formula & space group & expt. & theory & remark & result \\
\hline
Ca$_{3}$Rh$_{2}$Se$_{6}$O$_{18}$ & R$\bar{3}$c, No. 167 & - & HSE06 & - & calculated least direct gap 3.63 eV; calculated band gap with spin-orbit coupling 3.59 eV \\
CuSnS$_{2}$O$_{8}$ & P$\bar{1}$, No. 2 & - & HSE06 & - & calculated least direct gap 3.96 eV; calculated band gap with spin-orbit coupling 3.88 eV \\
UTl$_{2}$LiSe$_{4}$ & P2/m, No. 10 & - & r²SCAN+rVV10 & - & calculated least direct gap 0.68 eV; calculated band gap with spin-orbit coupling 0.45 eV \\
ordered InAs$_{0.75}$P$_{0.25}$ & Pmm2, No. 25 & - & HSE06 & - & calculated least direct gap 0.64 eV; calculated band gap with spin-orbit coupling 0.56 eV \\
Cr$_{2}$LiAsO$_{6}$ & R3, No. 146 & - & HSE06 & - & calculated least direct gap 4.29 eV \\
MnSiO3 & C2/c & - & HSE06 & - & calculated least direct gap 4.40 eV \\
C$_{6}$H$_{6}$CuIN$_{2}$O & P2$_{1}$/c, No. 14 & - & HSE06 & - & calculated least direct gap 1.88 eV; calculated band gap with spin-orbit coupling 1.58 eV; calculated least direct gap with spin-orbit coupling 1.80 eV \\
HgAg$_{2}$Li$_{2}$F$_{6}$ & C2/m, No. 12 & - & HSE06 & - & calculated least direct gap 2.59 eV; calculated band gap with spin-orbit coupling 2.46 eV; calculated least direct gap with spin-orbit coupling 2.53 eV \\
chalcopyrite SnMgSb$_{2}$ & - & - & GW (G0W0@r²SCAN) & - & calculated least direct gap 1.13 eV; quasiparticle weight at valence top 0.75; quasiparticle weight at conduction bottom 0.77; calculated band gap with spin-orbit coupling 0.95 eV; calculated least direct gap with spin-orbit coupling 0.95 eV \\
As2Se3 & C2/m & As2Se3 (phase not stated): smallest direct gap 2.0 eV (single crystal, 300 K, optical absorption), optical gap 1.78 eV (single crystal, 298 K, photon energy where absorption coefficient is 100 cm-1) & GW (G0W0@r²SCAN) & - & calculated least direct gap 1.10 eV; quasiparticle weight at valence top 0.75; quasiparticle weight at conduction bottom 0.76; calculated band gap with spin-orbit coupling 1.05 eV; calculated least direct gap with spin-orbit coupling 1.08 eV \\
KBeP & Pnma & - & HSE06 & - & calculated least direct gap 2.88 eV; calculated band gap with spin-orbit coupling 2.79 eV \\
Cs$_{2}$VO$_{8}$P$_{2}$ & Pnma, No. 62 & - & HSE06 & - & calculated least direct gap 4.40 eV \\
RuBi$_{12}$O$_{20}$ & I23, No. 197 & - & HSE06 & - & calculated least direct gap 2.08 eV; calculated band gap with spin-orbit coupling 1.76 eV; calculated least direct gap with spin-orbit coupling 1.78 eV \\
PuCeNa$_{2}$Te$_{4}$ & P2/m, No. 10 & - & HSE06 & - & calculated least direct gap 1.77 eV \\
WMoSe4 & P-3m1 & Mo0.5W0.5Se2 (monolayer, P63/mmc): optical gap 1.65 eV (monolayer, 12 K, photoluminescence); WMoSe4 (alloy, P63/mmc): smallest direct gap 1.56 eV (optical absorption at room temperature) & GW (G0W0@r²SCAN) & - & calculated least direct gap 1.68 eV; quasiparticle weight at valence top 0.76; quasiparticle weight at conduction bottom 0.76; calculated band gap with spin-orbit coupling 1.27 eV; calculated least direct gap with spin-orbit coupling 1.47 eV \\
Al$_{2}$GdCeO$_{6}$ & Imm2, No. 44 & - & r²SCAN+U & - & calculated least direct gap 1.76 eV \\
FeMgGeO$_{4}$ & Imma, No. 74 & - & r²SCAN+U & - & calculated least direct gap 2.07 eV \\
TiMn$_{2}$O$_{6}$ & P$\bar{3}$1m, No. 162 & - & HSE06 & - & calculated least direct gap 3.00 eV \\
Cs2PtF6 & Fm-3m & - & HSE06 & - & calculated least direct gap 5.04 eV; calculated band gap with spin-orbit coupling 4.73 eV; calculated least direct gap with spin-orbit coupling 4.75 eV \\
(H3O)Cr(H5O2)F5·2H2O & Pc & - & HSE06 & - & calculated least direct gap 5.50 eV \\
Sn$_{2}$InNa$_{2}$Cl$_{7}$ & Imm2, No. 44 & - & r²SCAN+rVV10 & - & calculated least direct gap 2.27 eV; calculated band gap with spin-orbit coupling 2.18 eV \\
BaTe$_{3}$ & P$\bar{4}$2$_{1}$m, No. 113 & - & GW (G0W0@r²SCAN) & - & calculated least direct gap 1.74 eV; quasiparticle weight at valence top 0.76; quasiparticle weight at conduction bottom 0.77; calculated band gap with spin-orbit coupling 1.56 eV; calculated least direct gap with spin-orbit coupling 1.56 eV \\
Cs3PuF7 & Cm & - & r2SCAN & - & calculated least direct gap 1.72 eV; calculated band gap with spin-orbit coupling 1.69 eV \\
SnY$_{2}$I$_{2}$ & R$\bar{3}$m, No. 166 & - & HSE06 & - & calculated least direct gap 0.89 eV; calculated band gap with spin-orbit coupling 0.15 eV; calculated least direct gap with spin-orbit coupling 0.87 eV \\
SiOF$_{2}$ & P2$_{1}$, No. 4 & - & r²SCAN+rVV10 & - & calculated least direct gap 7.62 eV \\
BiAgTe$_{2}$ & Pnma, No. 62 & BiAgTe2 (rocksalt (B1), Fm-3m): band gap 0.3 eV & HSE06 & - & calculated least direct gap 1.28 eV; calculated band gap with spin-orbit coupling 0.47 eV; calculated least direct gap with spin-orbit coupling 0.61 eV \\
defect chalcopyrite Al$_{2}$HgSe$_{4}$ & I$\bar{4}$, No. 82 & - & GW (G0W0@r²SCAN) & - & calculated least direct gap 2.88 eV; quasiparticle weight at valence top 0.77; quasiparticle weight at conduction bottom 0.80; calculated band gap with spin-orbit coupling 2.77 eV; calculated least direct gap with spin-orbit coupling 2.77 eV \\
ZnS & R3m, No. 160 & ZnS (sphalerite, F-43m): band gap 3.6 eV (at Γ) & r2SCAN & - & calculated least direct gap 2.71 eV \\
CuO$_{5}$Se & P2$_{1}$2$_{1}$2$_{1}$, No. 19 & - & HSE06 & - & calculated least direct gap 2.40 eV \\
BaDy2Te4 & Pnma & - & HSE06 & 4f levels left out & calculated least direct gap 1.34 eV; calculated band gap with spin-orbit coupling 1.12 eV; calculated least direct gap with spin-orbit coupling 1.12 eV \\
TlNaB$_{2}$Cl$_{8}$ & R$\bar{3}$, No. 148 & - & HSE06 & - & calculated least direct gap 6.66 eV; calculated band gap with spin-orbit coupling 5.93 eV; calculated least direct gap with spin-orbit coupling 6.06 eV \\
FeMgF$_{4}$ & Cmmm, No. 65 & - & GW (G0W0@r²SCAN) & - & calculated least direct gap 5.81 eV; calculated band gap with spin-orbit coupling 5.81 eV; quasiparticle weight at valence top 0.77; quasiparticle weight at conduction bottom 0.77 \\